Computed values

Compound  Space group  System  Method  Remark  Result  observed
hexagonal YH3O3(10-10)  -  10.8 Å thick film  SCAN  doubtful: it includes the strain energy of another functional's geometry  surface energy σ 0.38 J m⁻²  -
CuIn2PSe2(100)  I-4m2, tetragonal  10.3 Å thick film  HSE06 hybrid DFT  -  electron affinity (EA) 4.34 eV  -
MnRuFeGa  R3m, rhombohedral  neutral iron antisite on the gallium site (Fe_Ga), 32-atom supercell  r2SCAN meta-GGA  -  N(E) within ~0.4 eV of E_F 0.766 states/eV per atom; spin polarization near the Fermi level -1.74 %; M_tot per cell 2.049 μ_B; maximum site-projected spin moment 3.453 μ_B  -
ordered TiTa0.25Nb0.75Ru2  R-3m, rhombohedral  -  GGA-PBEsol  -  bulk elastic modulus 247 GPa  -
TiBr2  C2/m  sheet, 1 layer  rVV10  -  electron affinity (EA) 4.30 eV  -
ordered Cd0.2Hg0.4Zn0.4Te(100)  I-4m2, tetragonal  4.5 Å thick film  HISS  -  electron affinity (EA) 3.23 eV  -
ZnO  R3m, rhombohedral  nitrogen substitutional on oxygen (N_O) (site 3 of 4), with 25% nitrogen  AM05  doubtful  M_tot per cell 0.223 μ_B; maximum site-projected spin moment 0.124 μ_B  -
MgCd3Hg2Te6  P3m1  In substituting for Cd (site 1 of 3), 1 in 9  GGA-PBEsol  doubtful  substitutional energy 0.65 eV  -
Gd2Sn2O7  Fd-3m  -  PBE0  -  theoretical largest energy gap near the Fermi level 5.198 eV; theoretical energy gap between occupied and unoccupied states 5.198 eV; maximum site-projected spin moment 6.928 μ_B  band gap = 4.9 eV (experimental value quoted from Pei et al.), ordered moment = 6 μB (pyrochlore, for Gd, 0.1 K, powder neutron diffraction)
TaWCN(11-20)  P-6m2, hexagonal  7.3 Å thick film  r2SCAN meta-GGA  -  surface energy σ 3.36 J m⁻²  -
Rb4Cd2PbSn  Amm2, orthorhombic  -  r2SCAN meta-GGA  -  bulk elastic modulus 13 GPa  -
Sc2BiTe  C2/m  -  HSE06 hybrid DFT  -  N(E) within ~0.4 eV of E_F 0.465 states/eV per atom  -
AsOF  Cc, monoclinic  -  HSE06 hybrid DFT  -  theoretical largest energy gap near the Fermi level 5.523 eV; theoretical energy gap between occupied and unoccupied states 5.523 eV  -
B2 PdIn  -  yttrium substitutional on palladium (Y_Pd), on 1 of 16 sublattice sites  r2SCAN meta-GGA  -  substitutional energy 1.06 eV  -
SrLaCuSe3  P21/m  (010) surface, 6.2 Å film  HSE06 hybrid DFT  -  mean nearest-neighbor separation 2.647 Å; slab thickness between the outermost nuclei 5.398 Å; minimum nearest-neighbour distance 2.380 Å  -
Au4Ag  I4/mmm  In substituting for Ag, 1 in 5  MS-PBEl  doubtful: it includes the strain energy of another functional's geometry  substitutional energy -0.39 eV  -
Ba4SeTe3  Cmmm  -  AM05  doubtful  effective mass of electrons 0.32 mₑ  -
MgPt2Ga(10-10)  P6_3/mmc, hexagonal  11.0 Å thick film  HSE06 hybrid DFT  -  theoretical band gap E_g 0.00 eV  -
CaBi2O4(001)  C2/m, monoclinic  12.2 Å thick film  HSE03  -  theoretical band gap E_g 3.03 eV  -
PtSSe  -  phosphorus substitutional on selenium (P_Se) (site 3 of 4) in a sheet, on 1 of 12 sublattice sites  r2SCAN meta-GGA  -  work function Φ 5.66 eV  -
Sc2CrC2  C2/m  Mn substituting for Cr, 1 in 6  GGA-PBEsol  -  N(E) within ~0.4 eV of E_F 0.599 states/eV per atom  -
Y3PtGa3  P-1, triclinic  germanium substitutional on gallium (Ge_Ga) (next to 1 Ga and 3 Pt), on 1 of 12 sublattice sites  r2SCAN+SOC  doubtful: it includes the strain energy of another functional's geometry  substitutional energy -0.21 eV  -
CuBiS2(11-20)  R-3m, rhombohedral  10.4 Å thick film  WC  -  theoretical minimum direct energy gap 0.537 eV  bulk CuBiS2 (Pnma): band gap = 1.65 eV
ordered BiSbSe1.5Te1.5  P2/m, monoclinic  2D form, 2-layer  DFT-LDA  -  cleaving energy 0.29 J m⁻²  -
RbAgO2  Pmmm, orthorhombic  neutral interstitial silver (Ag_i), 32-atom supercell  r2SCAN+rVV10  -  M_tot per cell 0.990 μ_B; maximum site-projected spin moment 0.084 μ_B  -
YSc4AlN6  Pm, monoclinic  neutral scandium-site vacancy (V_Sc) (site 2 of 4), 24-atom supercell  HSE06 hybrid DFT  doubtful: the moment doesn't fit the electron count, so bands are partly filled on this k-mesh  theoretical largest energy gap near the Fermi level 0.904 eV; theoretical energy gap between occupied and unoccupied states 0.000 eV; M_tot per cell 2 μ_B; maximum site-projected spin moment 0.522 μ_B  -
MgZn2S3  Imm2, orthorhombic  -  HSE06 hybrid DFT  -  ΔE_f -1.14 eV/atom  -
WMo3C4  Pmn21  (100) surface, 5.8 Å film  GGA-PBEsol  -  N(E) within ~0.2 eV of E_F 0.564 states/eV per atom  -
Ta2Nb5  I4/mmm  -  HSE06 hybrid DFT  -  N(E) within ~0.2 eV of E_F 1.203 states/eV per atom  -
ScGeTe3  -  iodine substitutional on tellurium (I_Te) (next to 3 Ge and 3 Sc) in a sheet, on 1 of 12 sublattice sites  GGA-PBEsol  -  N(E) within ~0.4 eV of E_F 0.400 states/eV per atom  -
InSb  -  (110) thin film, thickness ~8 Å, P replacing the outermost Sb atoms  r2SCAN meta-GGA  -  work function Φ 4.95 eV  -
MoO3  P1, triclinic  neutral oxygen-site vacancy (V_O) (site 12 of 12), 32-atom supercell  GGA-PBEsol  -  max. displacement of host atoms 0.487 Å  -